Formula, Space group, System, Method, Remark, Result, experimental value
Pb2ZrTiO6, I4/m, -, PBEsol, -, computed VBM–CBM gap 2.0 eV, -
Ti3Ta2Rh4Cu, P4mm, -, r2SCAN, -, density of electronic states g(E) within roughly 0.2 eV on either side of the Fermi level 0.957 states/eV per atom, -
KAu3S2, C2/m, "-2.25% biaxial strain in the (001) plane, other dimensions held", PBE, -, computed minimum vertical band gap 1.151 eV, -
RhCo intermetallic, P-6m2, ε_biax = +3% in the (0001) plane, PET-OMat-S (machine-learned potential), -, lowest Γ-point phonon frequency excluding acoustic modes (imaginary reported as negative) 162.6 cm⁻¹, -
vanadium hafnium silicide (V2HfSi), Fm-3m, "uniaxially strained by +3% along [001], zero transverse strain", MACE-MPA-0 (machine-learned potential), -, "strain energy per atom 6.484 meV atom⁻¹; σ (uniaxial, tension positive) 4.360 GPa", -
Rh2AuAg intermetallic, P2/m, -, MACE-MPA-0 (machine-learned potential), -, cell volume per atom 16 A^3/atom, -
Ga2Tl2SeTe3, Fmm2, -, LDA, -, cell volume per atom 28 A^3/atom, -
NiAgIn2 intermetallic, C2/m, -, PET-OMat-S (machine-learned potential), -, formation energy -0.1 eV/atom, -
scandium aluminum nitride (Sc6AlN7), C2/m, -, LDA, doubtful: it includes the strain energy of another functional's geometry, formation energy -2.4 eV/atom, -
Cd3ICl5, -, sheet, HSE06@PBE, doubtful, E_vac − E_VBM 7.9 eV, -
gallium aluminum nitride (GaAl2N3), Cm, "Cm ordering, 44% unlike pairs", PBE, -, crystal density 4.166 g/cc; average nearest-neighbour interatomic distance 1.913 angstrom; unit cell dimension a 11.58 angstrom; unit-cell edge length b 3.157 angstrom; c-axis length 7.477 angstrom; β angle of the conventional unit cell 104.9 °, -
theta-TaN, P-6m2, -, optB88-vdW, -, cell volume per atom 11 A^3/atom, volume = 10.78 Å³/atom (diffraction)
Ni2Zr2GeSi3, Pm, -, LAK, -, density of electronic states g(E) within roughly 0.2 eV on either side of the Fermi level 0.520 states/eV per atom, -
GeC (germanium carbide), P63/mmc, -, r²SCAN+rVV10, -, computed VBM–CBM gap 0.7 eV, -
Sr2NbSnO6, P4/mmm, -, PET-OMat-S (machine-learned potential), -, cell volume per atom 14 A^3/atom, -
sodium magnesium telluride (Na2Mg3Te4), P-43m, -, AM05, -, elastic modulus C44 7.03 GPa, -